Computed values

## Ge3Si3N8 (space group C2)
PBE+D3(BJ) results
remark: doubtful: it includes the strain energy of another functional's geometry
E_form: -0.6 eV atom⁻¹

## CdMg4S5 (space group R3m)
PBEsol results
E_form: -1.3 eV atom⁻¹

## HfZrVN3 (space group Imm2)
PBEsol results
E_form: -1.5 eV atom⁻¹

## NaCuGaS3 (space group Imm2)
PBE results
E_form: -0.3 eV atom⁻¹

## CuSnO2 (space group P4mm)
r2SCAN+rVV10 results
remark: doubtful: it includes the strain energy of another functional's geometry
E_form: -1.0 eV atom⁻¹

## ZrSi3C4 (space group R3m)
PET-OMAD-S+D3(BJ) (machine-learned potential) results
E_form: -0.1 eV atom⁻¹

## BiTe (space group P-3m1)
PBE+D3(BJ) results
E_form: -0.2 eV atom⁻¹
experiment: formation enthalpy = -34 kJ/mol (298 K, EMF of concentration cells)

## Mg4As2S (space group P3m1), P3m1 order with 25% unlike pairs
PBE results
E_form: -0.6 eV atom⁻¹

## Ru4Co3 (space group R-3m)
r2SCAN results
remark: doubtful: it includes the strain energy of another functional's geometry
E_form: 0.2 eV atom⁻¹

## SiO2 (space group C2)
BLYP+D3(BJ) results
E_form: -2.6 eV atom⁻¹
experiment: SiO2 (alpha quartz, P3121): formation enthalpy = -910.94 kJ/mol

## Mg3CrO5 (space group P4/nmm)
PBE+U results
E_form: -2.6 eV atom⁻¹

## ZrTi9Ge6 (space group Amm2)
PET-OMat-S (machine-learned potential) results
E_form: -0.7 eV atom⁻¹

## CuPt-ordered In2PAs (space group R3m)
PBEsol results
E_form: -0.2 eV atom⁻¹

## MnFePdNi (space group P4mm)
SevenNet-0 (machine-learned potential) results
E_form: 0.1 eV atom⁻¹

## AuAgNi2In2 (space group P-6m2)
PBE results
E_form: 0.1 eV atom⁻¹

## Be2BiI (space group P3m1)
LDA results
E_form: 0.1 eV atom⁻¹